According to PBEsol, VFe8 [I4/mmm] (remark: doubtful) has a mean atomic volume of 11 Å³ per atom.

At the r2SCAN level, Pt2CuAl [Pmmm] shows a mean atomic volume of 14 Å³ per atom.

At the SevenNet-0 (machine-learned potential) level, PbPd6Bi [P4/mmm] shows a mean atomic volume of 18 Å³ per atom.

At the MACE-MPA-0 (machine-learned potential) level, ordered Ga0.5Al0.5Te [I4/mcm] shows a mean atomic volume of 29 Å³ per atom.

According to rev-vdW-DF2, ordered SnS0.75Se0.25 [Amm2] (at 3 GPa) has a mean atomic volume of 23 Å³ per atom.

According to LDA, SrAu2Sn2 [P4/nmm] has a mean atomic volume of 24 Å³ per atom.

At the HSE06 level, La2Zr2O7 (lanthanum zirconate) [Fd-3m] (+2% (001) biaxial strain) shows a mean atomic volume of 15 Å³ per atom. Experiment gives unstrained La2Zr2O7 (Fd-3m) a volume of 14.26 Å³/atom (diffraction).

According to PBEsol, MgCoNi3O8 [R-3m] (+1.5% (11-20) biaxial strain) has a mean atomic volume of 10 Å³ per atom.

At the r²SCAN+D3(BJ) level, Na2La2SbCl5 [I4/mmm] (at 2 GPa) shows a mean atomic volume of 31 Å³ per atom.

At the PBEsol level, BaIn6Al2 [P4/mmm] shows a mean atomic volume of 26 Å³ per atom.

At the r²SCAN+D4 level, C10H6F2N4 [P-1] shows a mean atomic volume of 10 Å³ per atom. Measurements on it find a volume of 10.78 Å³/atom (293 K, diffraction).

According to MACE-MPA-0 (machine-learned potential), SrHg3Ga [I4mm] has a mean atomic volume of 27 Å³ per atom.